Calculated properties

PBE gives an ultrathin sheet of tantalum(IV) selenide (+2% uniaxial strain in its plane, at right angles to a shortest lattice vector) a softest optical mode frequency at q = 0 (negative if unstable) of 128.9 cm-1.

PET-OMat-S (machine-learned potential) gives Ru3Si2 (space group P-6m2) an elastic constant C$_{44}$ of 0.67 GPa and a Hill-averaged Poisson ratio of 0.467.

r²SCAN predicts that B2 ZrCu (-0.75% biaxial strain in the (001) plane) has a volume per atom of 17 Å3/atom.

MACE-MPA-0 (machine-learned potential) predicts that cubic CsHgCl$_{3}$ (space group Pm$\bar{3}$m) has a volume per atom of 32 Å3/atom. Experimentally, it has a volume of 32.20 Å³/atom (diffraction).

LDA predicts that TiGeSi (space group F222) has a mean density of states in a window of roughly ±0.2 eV centred on E$_{F}$ of 0.374 states/eV per atom.

GFN1-xTB (tight binding) predicts that rutile titanium(IV) oxide (space group P4$_{2}$/mnm) has a volume per atom of 9 Å3/atom. In the lab, it shows a volume of 10.38 Å³/atom (diffraction).

LDA gives TiVSi$_{4}$ (space group P2/c) (+2% uniaxial strain along [100]) a mean density of states in a window of roughly ±0.4 eV centred on E$_{F}$ of 0.382 states/eV per atom, an E$_{strain}$ of 3.777 meV per atom and a σ$_{uniaxial}$ (tensile > 0) of 4.792 GPa.

r²SCAN gives GeSi$_{3}$O$_{8}$ (space group P3) (at 1.5 GPa) a calculated min. direct gap of 5.582 eV.

PBEsol predicts that VCuI$_{2}$F (space group C2/m) (at 6 GPa) has a maximum distance from V to its first-shell neighbors of 1.933 Å and a relative volume change of -10.55 %.

PBE predicts that Mn₃AgN (space group P4̄m2) (-1.5% (001) biaxial strain) has a net magnetization of 0.0 μB/atom.

LAK predicts that Ta$_{3}$AlC$_{2}$ MAX phase (+1% uniaxial strain along [0001]) has a mean density of states in a window of roughly ±0.4 eV centred on E$_{F}$ of 0.153 states/eV per atom.

PBEsol gives RuNiCo$_{2}$ (space group P4/mmm) a mean density of states in a window of roughly ±0.2 eV centred on E$_{F}$ of 1.398 states/eV per atom, an average v$_{F}$ of 2.747 10⁵ m/s, a spin polarization near E$_{F}$ of 5.45 %, a largest single-site spin moment (m$_{max}$) of 1.216 Bohr magnetons, a direction-averaged ω$_{p}$ of 6.159 eV and a ħω_p,ab of 6.157 eV.

PBEsol gives tritin tetranitride (space group I$\bar{4}$3d) (remark: doubtful) an orientationally averaged effective hole mass (harmonic average) of 0.975 m₀.

LDA predicts that an ultrathin sheet of CdZnCl$_{4}$ (+1.2% biaxial strain in its plane) (remark: doubtful) has an orientationally averaged effective hole mass (harmonic average) of 1.021 m₀.

PBE predicts that PtPdNi$_{2}$Si$_{4}$ (space group Pm) (-2% biaxial strain in the (100) plane) has a mean density of states in a window of roughly ±0.2 eV centred on E$_{F}$ of 0.272 states/eV per atom and a mean in-plane normal stress in the tension-positive convention of -5.169 GPa.

PBE gives chromium(III) vanadate (space group I4$_{1}$md) (+2.25% shear strain between [100] and [001]) a calculated electronic band gap of 0.0 eV. When unstrained CrVO4 (orthorhombic CrVO4-type (phase III), Cmcm) is measured, the band gap is 2.62 eV (powder, 300 K, optical absorption).

SevenNet-l3i5 (machine-learned potential) gives LiGe$_{3}$P$_{3}$ (space group Pmc2$_{1}$) a softest optical mode frequency at q = 0 (negative if unstable) of 41.12 cm-1.

LDA predicts that half-Heusler TaFeSb (space group F$\bar{4}$3m) has an orientationally averaged effective hole mass (harmonic average) of 0.913 m₀, a VRH shear modulus G of 98.77 GPa, a Young's modulus E in the Hill approximation of 255.0 GPa, an elastic constant C$_{11}$ of 375.7 GPa and an elastic constant C$_{12}$ of 116.6 GPa.

r²SCAN gives LaAlInN3 (space group P3m1) an orientationally averaged effective hole mass (harmonic average) of 0.677 m₀.

LDA gives ZrSiCSn (space group P3m1) a mean density of states in a window of roughly ±0.4 eV centred on E$_{F}$ of 0.452 states/eV per atom.

PBE predicts that Cs3La3Si2I4 (space group Cc) has a unit-cell parameter a of 10.25 Å, a lattice parameter b of 14.52 Å, a lattice parameter c of 15.59 Å, a ρ of 4.140 g cm⁻³, an average distance from each atom to its closest neighbor of 3.250 Å and a β angle of the conventional unit cell of 107.4 °.

HSE06@PBE gives AlGe$_{2}$TaO$_{6}$ (space group Fm$\bar{3}$m) (at 8 GPa) a calculated electronic band gap of 3.1 eV.

PBE0@PBE gives Ga$_{5}$AlP$_{3}$As$_{3}$ (space group Pm) a calculated electronic band gap of 2.4 eV.

PBEsol gives RuNiSi4 (space group R-3m) (at 3 GPa) a unit-cell parameter a of 3.836 Å, a lattice parameter c of 19.30 Å, a ρ of 5.512 g cm⁻³, an average distance from each atom to its closest neighbor of 2.337 Å, a minimum first-shell coordination distance d$_{min}$ of Ru of 2.393 Å and a maximum distance from Ru to its first-shell neighbors of 2.433 Å.